DFT results

formula  symmetry  system  method  remark  calculated band gap [eV]  experimental value
Ca2AgN  Cmcm, orthorhombic  -  HSE12+SOC  -  0.00  -
ordered Zn0.125Hg0.875Se0.5Te0.5  P3m1, trigonal  -  HSE  -  0.00  -
MoVPt2Se8  P2, monoclinic  free-standing 2D crystal, 1 layer  r²SCAN  doubtful: the gap is so narrow that the bands may be crossed or inverted  0.02  -
NiAgCu2Al6  P3m1  (11-20) surface, 8.3 Å film  HSE  -  0.00  -
YTlGeBr6 (11-20)  P312, trigonal  14.4 Å film  GGA-PBEsol  -  3.19  -
TiRhAs (110)  F-43m, cubic  8.2 Å film  N12-SX  -  0.65  -
Ba2N2F (010)  C2/c, monoclinic  6.2 Å film  HSEsol  -  0.00  -
NaAlSe2  I4/mcm, tetragonal  -  GW (G₀W₀@r2SCAN)  -  3.75  -
MgY2S3  I4/mmm  -  GGA-PBEsol  -  0.00  -
W2B (101)  I4/mcm, tetragonal  7.2 Å film  r²SCAN  -  0.00  bulk W2B (I4/mcm): band gap = 0 eV (a metal, no gap)
Ir4MgCd2Si  Amm2, orthorhombic  -  GGA-PBEsol  -  0.00  -
Sr2Hg4In2BiSb  Cm, monoclinic  -  GGA-PBEsol  -  0.00  -
Zr2ZnN (001)  Cmcm, orthorhombic  8.8 Å film  r2SCAN+SOC  -  0.00  -
TiAu8  I4/mmm, tetragonal  -  HSE  -  0.00  -
Mg2AgInSe4  I-42m, tetragonal  -  HSE  -  2.23  -
FrOsF6 (11-20)  R-3, rhombohedral  12.1 Å film  HSE  -  3.52  -